Calculated properties

- PtMn (P4/mmm), -1.6% uniaxial strain along [001]: PBEsol+DMFT calculated VBM–CBM gap 0.00 eV [lab value: unstrained PtMn (P4/mmm): band gap = 0 eV (metallic, no gap)]
- Ba2SrAs2 (P-3m1), -1.5% biaxial strain in the (0001) plane: hybrid DFT (HSE06) calculated VBM–CBM gap 1.11 eV
- chalcopyrite CuAlSe2, +1.5% uniaxial strain along [110]: DFT-LDA (remark: without LO-TO splitting) highest-frequency Γ mode without LO–TO splitting 361 1/cm
- Pd9AgAu2 (P-3m1): hybrid DFT (HSE06) D(E) averaged from about 0.4 eV below to about 0.4 eV above E_F 0.759 states/eV per atom, maximum zone-centre vibrational frequency of the computational cell 205.1 1/cm, energy relative to the composition-weighted average of Pd3Ag and Pd3Au in their Pm-3m forms -3.371 meV per atom
- GaBNP (P3m1), -1.2% biaxial strain in the (0001) plane: optB88-vdW electron band mass 0.24 m₀
- HfPtAg2 (I4/mmm): hybrid DFT (HSE06) D(E) averaged from about 0.2 eV below to about 0.2 eV above E_F 0.294 states/eV per atom, average electron speed at the Fermi level 6.206 10⁵ m/s
- Ti3C2N (I4/mmm): MS-PBEl E_f -1.20 eV/atom
- Ba3Lu2O7 (I4/mmm), at 6 GPa: DFT (r2SCAN) calculated VBM–CBM gap 0.00 eV
- Zr2TiCu (P4/mmm), +2% biaxial strain in the (100) plane: hybrid DFT (HSE06) volume 19.3 Å³ per atom
- La2Pd2GeAs (P-6m2), at 1 GPa: PET-OMAD-S (machine-learned potential) volume 21.7 Å³ per atom
- CdN2 (P6/mmm): DFT (PBEsol) volume 17.0 Å³ per atom
- YFe2GeSi (I4mm), +0.75% biaxial strain in the (001) plane: hybrid DFT (HSE06) (remark: doubtful: the run may have ended in a false, metastable or unconverged electronic or spin state) D(E) averaged from about 0.2 eV below to about 0.2 eV above E_F 0.285 states/eV per atom, spin polarization P close to the Fermi level 36.28 %, largest single-site spin moment (m_max) 1.639 μB
- LiRb2TeF (P4/mmm): DFT (PBEsol) directional harmonic mean hole mass ⟨1/m_h*⟩⁻¹ 0.452 m₀, G_Hill 10.24 GPa, Hill-averaged Young's modulus 26.82 GPa, elastic tensor component C11 51.51 GPa, elastic tensor component C12 1.08 GPa
- hexagonal Co3N, -2.25% biaxial strain in the (11-20) plane: AM05 magnetic moment 0.59 Bohr magnetons per atom
- CrMo3Ru2 (R-3m), -1.2% biaxial strain in the (11-20) plane: vdW-DF2 volume 15.8 Å³ per atom
- ZnAlPS (R3m): mBEEF (remark: doubtful) electron band mass 0.25 m₀
- SnGeSe4 (C2/m), -0.75% biaxial strain in the (100) plane: BEEF-vdW (remark: without LO-TO splitting) highest-frequency Γ mode without LO–TO splitting 263 1/cm
- Ga2TaNbO8 (Cm): hybrid DFT (HSE06) calculated VBM–CBM gap 5.25 eV
- ilmenite NaNbO3, -2% biaxial strain in the (0001) plane: DFT (r2SCAN) (remark: without LO-TO splitting) highest-frequency Γ mode without LO–TO splitting 814 1/cm
- Ba2RuInO6 (Fm-3m), +1.5% biaxial strain in the (111) plane, other dimensions held: DFT (r2SCAN) (remark: not the ground state; without LO-TO splitting) highest-frequency Γ mode without LO–TO splitting 727 1/cm
- VMnAs (P4/nmm): DFT (PBEsol) volume 13.6 Å³ per atom [lab value: volume = 14.97 Å³/atom (diffraction)]
- FrBaF3 (R3c): PET-MAD-S 1.6 (machine-learned potential) bulk modulus 32 GPa
- BaLuO6Br (P312): DFT (PBEsol) lowest zone-center optical phonon frequency (negative if imaginary) 35.39 1/cm
- SrCu2Ga3 (P6/mmm), on the lattice of SrPd2Ga3: DFT-LDA D(E) averaged from about 0.2 eV below to about 0.2 eV above E_F 0.294 states/eV per atom
- TiTaWAl (F-43m): PET-MAD-S 1.6 (machine-learned potential) lowest zone-center optical phonon frequency (negative if imaginary) 138.6 1/cm
- TiWGe2Si2 (F222): LDA (VWN) D(E) averaged from about 0.2 eV below to about 0.2 eV above E_F 0.391 states/eV per atom
- Nb2Ni (I4/mcm): RPA@r²SCAN E_f -0.16 eV/atom
- Ag3As (Pm-3m): DFT (PBEsol) (remark: without LO-TO splitting) highest-frequency Γ mode without LO–TO splitting 274 1/cm
- Y2TiMoO8 (I-4): DFT (r2SCAN) E_f -3.27 eV/atom
- Nb9Fe2Ru (C2/m), -1% biaxial strain in the (001) plane: hybrid DFT (HSE06) calculated VBM–CBM gap 0.00 eV
- BaCe2Se3 (P-3m1): DFT (PBEsol) crystallographic density D_x 6.497 g cm⁻³, ⟨d_NN⟩ 2.993 angstrom, lattice parameter along the a axis 4.243 angstrom, unit-cell parameter c 10.73 angstrom, ⟨d⟩ from the Ce site to its 6 NNs 2.956 angstrom
- MgSc2GeN4 (I-42m): RPA@r²SCAN E_f -1.13 eV/atom